DFT results

BeN4Si2Zn in I-4, No. 82 by DFT (r2SCAN) -> average volume per atom 9.3 Å³ per atom
Fe3ScSi2 in P6/mmm, No. 191 by DFT (r2SCAN) -> maximum magnetic moment on an individual atom 2.21 μB, μ_0M_s 0.00 T, magnitude of the spin polarization at the Fermi level 0.00 %, energy advantage of parallel spin alignment over the best alternative arrangement -81 meV per magnetic atom
Bi2O6Tl(110) slab in P4_2/mnm, No. 136 by DFT (r2SCAN) -> E_vac − EF 6.50 eV
orthorhombic perovskite BiInO3 in Pna2_1, No. 33 by DFT (r2SCAN) -> shear modulus 48 GPa, Young's modulus 126 GPa
Sr2OS in P4/nmm by r2SCAN+rVV10 -> density 3.97 g/cm³, ΔE vs. competing phases 141 meV per atom, E_coh per atom 5.08 eV/atom
GeNaTe2 in P-1, No. 2, neutral tellurium vacancy by r2SCAN+rVV10 -> change in total supercell magnetisation on introducing a vacancy 0.00 μB
MgCl2·H2O in Pnma, No. 62 by a hybrid's calculation of manganese's light (HSE06 ΔSCF on r2SCAN+U's structure, scaled to measurement) -> emission energy Eem of Mn²⁺ 1.816 eV
CuV2O6 in P-1, start: r²SCAN by G0W0@r2SCAN -> G0W0 quasiparticle band gap (r2SCAN starting point) 2.72 eV, minimum direct quasiparticle gap within a single spin channel (G_0W_0, r²SCAN starting point) 2.80 eV, splitting between majority- and minority-spin conduction band minima in r²SCAN-based G0W0 0.00 eV, VBM spin splitting from G0W0 with an r2SCAN starting point 0.00 eV